Calculated properties

Q: What does r2SCAN+D3(BJ)-ATM give for monoclinic TlInSe2O6F2 (Pm)?
A: The electron effective mass is 0.63 m_e.

Q: What does DFT (LDA) give for Mn4Al3Si (P4/mmm) (+2.25% biaxial strain in the (001) plane)?
A: The density of states within about 0.2 eV of the Fermi level is 0.967 states/eV per atom, the spin polarisation near the Fermi level is -65.85 % and the largest spin moment on one atom is 1.801 μB.

Task: estimate the rVV10 result for orthorhombic Sb2Se3 (Pnma) (-2% biaxial strain in the (010) plane).
Answer: lowest optical phonon at the zone centre (negative if imaginary) 14.45 cm⁻¹

Task: estimate the DFT-HSE06 result for WTiC2 (Amm2).
Answer: density of states within about 0.2 eV of the Fermi level 0.197 states/eV per atom

Q: What does rVV10 give for tetragonal HfCoNiSi2 (I-4m2)?
A: The formation energy is -0.6 eV/atom.

Task: estimate the HISS+SOC result for Sc2Al3 (P4/m).
Answer: density of states within about 0.2 eV of the Fermi level 0.412 states/eV per atom

Task: estimate the DFT-r2SCAN result for tetragonal Si7Ge (I-42m) (remark: without LO-TO splitting).
Answer: highest zone-center phonon 510 cm-1

Q: What does DFT-HSE06 give for rhombohedral In3Al2AsSb4 (R3m)?
A: The electron effective mass is 0.05 m_e.

Q: What does DFT-PBEsol give for tetragonal GeSiC2 (P-4m2)?
A: The lowest optical phonon at the zone centre (negative if imaginary) is 282.2 cm⁻¹, the mean electronic relative permittivity is 7.577, the mean lattice thermal conductivity at 300 K is 221.3 W/(m K), the lattice thermal conductivity across the c axis at 300 K is 240.3 W/(m K), the lattice thermal conductivity along the c axis at 300 K is 183.4 W/(m K) and the mean lattice thermal conductivity at 300 K with a single isotope of each element is 340.6 W/(m K).

Q: What does DFT-PBEsol give for AlB2-type BaGa2 (P6/mmm)?
A: The resistivity at 300 K is 117 μΩ cm.

Task: estimate the DFT-HSE06 result for Au2InSi3 (P-4m2).
Answer: formation energy 0.2 eV/atom

Task: estimate the DFT-r2SCAN result for CaCdZn2S4 (Amm2) (-0.75% uniaxial strain along [100]).
Answer: volume 23 Å³/atom

Q: What does WC give for rock salt TiC (Fm-3m) (+1% uniaxial strain parallel to [110])?
A: The density of states within about 0.2 eV of the Fermi level is 0.153 states/eV per atom and the mean Fermi velocity is 5.510 10⁵ m/s.

As measured, unstrained PbTe (Fm-3m) has a volume of 33.90 Å³/atom (diffraction).
Task: estimate the GFN1-xTB (tight binding) result for hexagonal PbTe (P6_3/mmc) (-1.2% isotropic strain within the (11-20) plane).
Answer: volume 30 Å³/atom

Q: What does DFT-r2SCAN give for triclinic MgSc2SeSTe2 (P1)?
A: The density is 3.497 g/cm³, the mean distance to the nearest neighbour is 2.567 Å, the lattice constant a is 6.106 Å, the lattice constant b is 6.240 Å, the lattice constant c is 7.359 Å and the mean distance from the Sc site to its 4 nearest neighbours is 2.650 Å.

Task: estimate the DFT-PBEsol result for chalcopyrite ZnSnN2 (I-42d) (at p = 2.5 GPa).
Answer: lowest optical phonon at the zone centre (negative if imaginary) 135.9 cm⁻¹